Simulation summary

- HfZr<sub>3</sub>In<sub>4</sub>N<sub>8</sub> (I4mm): r2SCAN meta-GGA electronic density of states near the Fermi level (within about 0.4 eV) 0.169 states/eV per atom, ΔH<sub>mix</sub> relative to HfInN<sub>2</sub> (P4/nmm) and ZrInN<sub>2</sub> (P4/nmm) -0.715 meV atom⁻¹
- Sc<sub>5</sub>AsSe<sub>4</sub> (Immm), neutral Sc vacancy (V<sub>Sc</sub>) (site 2 of 3), 30-atom cell: HSE06 hybrid DFT electronic density of states near the Fermi level (within about 0.4 eV) 0.393 states/eV per atom
- ScZn<sub>2</sub>SbO<sub>6</sub> (R3), neutral Zn vacancy (V<sub>Zn</sub>) (site 2 of 2), 40-atom cell: r2SCAN meta-GGA average outward displacement of the defect's nearest neighbors 0.175 Å, largest displacement magnitude among host-lattice atoms 0.201 Å
- Y2RuCo (Fm-3m), (110) surface, 7.1 Å film: r2SCAN meta-GGA electronic density of states near the Fermi level (within about 0.2 eV) 0.738 states/eV per atom, spin polarisation of the electronic states near the Fermi level -28.24 %, maximum local spin moment 1.624 μ_B
- In3Al2N3P2 (Cm), (010) surface, 7.2 Å film: HSE06 hybrid DFT computed electronic band gap 1.77 eV
- Ca<sub>2</sub>Pd<sub>7</sub>GaP<sub>3</sub> (I-4m2), neutral Pd vacancy (V<sub>Pd</sub>) (site 3 of 4), 26-atom cell: HSE06 hybrid DFT electronic density of states near the Fermi level (within about 0.4 eV) 0.296 states/eV per atom
- MgGeAs2 (I-42d), Zn substituting for Mg, 1 in 8: PET-MAD-S 1.6 (machine-learned potential) substitution energy E<sub>sub</sub> 0.65 eV
- Ta4Cr3WN4 (I4mm): MACE-MPA-0 (machine-learned potential) transverse wave speed c<sub>T</sub> in a polycrystalline solid 2.873 km/s, Debye characteristic temperature from elastic data 425.6 K
- (001) Ta<sub>5</sub>Ru<sub>6</sub>Pt surface (Immm), 12.7 Å film: DFT (PBEsol) computed electronic band gap 0.00 eV
- (100) RbNaS surface (P4/nmm), 7.0 Å film: r2SCAN meta-GGA surface energy 0.44 J/m^2
- 1T-SnSe<sub>2</sub> (P-3m1), P-on-Sn substitution (P<sub>Sn</sub>), 1 in 9: HSE06+D3(BJ) (remark: doubtful: a missing or small moment may come from starting with too little spin, or none) computed largest eigenvalue gap in the neighborhood of the Fermi level 0.410 eV, computed ε(lowest unoccupied) − ε(highest occupied) 0.000 eV, total spin magnetic moment of the cell 0.000 μ_B, maximum local spin moment 0.000 μ_B [measured: undoped SnSe2 (P-3m1): band gap 1.23 eV (piezoreflectance and absorption)]
- Y3Ni2CuAl3 (P-62m), (10-10) surface, 12.1 Å film: DFT (PBEsol) computed electronic band gap 0.00 eV
- (10-10) Ni<sub>2</sub>Zn<sub>2</sub>Ge surface (P-3m1), 10.2 Å film: BEEF-vdW work function 4.54 eV
- (11-20) TbPtP surface (P-6m2), 4.1 Å film: r2SCAN meta-GGA work function 3.91 eV
- (010) ScHf<sub>2</sub>NiCu<sub>2</sub>Al<sub>3</sub> surface (Amm2), 16.7 Å film: r2SCAN meta-GGA electronic density of states near the Fermi level (within about 0.2 eV) 0.611 states/eV per atom
- Mg2NbN3 (C2/c): optB88-vdW m<sub>e</sub>* 0.64 m_e
- CsNaCuP (P2<sub>1</sub>/m): HSE06 hybrid DFT computed electronic band gap 1.39 eV
- ScRhZn<sub>4</sub> (F-43m), Ti-on-Sc substitution (Ti<sub>Sc</sub>), 1 in 4: optB88-vdW computed ε(lowest unoccupied) − ε(highest occupied) 0.000 eV
- FeRh4Si2 (R-3m): DFT (PBEsol) stiffness matrix element C13 172.8 GPa, stiffness matrix element C33 336.1 GPa, stiffness matrix element C44 97.31 GPa, maximum local spin moment 3.077 μ_B, Poisson's ratio (Hill) 0.323, speed of sound (longitudinal, polycrystalline) 6.195 km/s
- Ti<sub>6</sub>VSb<sub>2</sub> (P-62m), neutral Sb vacancy (Vac<sub>Sb</sub>), 27-atom cell, from the pure elements: HSE06 hybrid DFT (remark: doubtful: it includes the strain energy of another functional's geometry) formation energy 3.79 eV
- Cr<sub>3</sub>N (P312), neutral Cr-on-N antisite (Cr<sub>N</sub>), 24-atom cell: HSE06 hybrid DFT electronic density of states near the Fermi level (within about 0.4 eV) 0.597 states/eV per atom
- Ni<sub>8</sub>AgCu<sub>3</sub>Sn<sub>4</sub> (P4/mmm), As-on-Sn substitution (As<sub>Sn</sub>) (next to 4 Ag, 2 Cu and 8 Ni), 1 in 8: HSE06 hybrid DFT electronic density of states near the Fermi level (within about 0.4 eV) 0.361 states/eV per atom
- In<sub>3</sub>GaAl<sub>2</sub>As<sub>2</sub>P<sub>4</sub> (Cm): DFT (PBEsol) computed electronic band gap 1.04 eV
- Ir<sub>5</sub>CoAl<sub>4</sub>, film, in (110) orientation,, about 8 Å thick, with Ni for the outermost Co: HISS computed electronic band gap 0.00 eV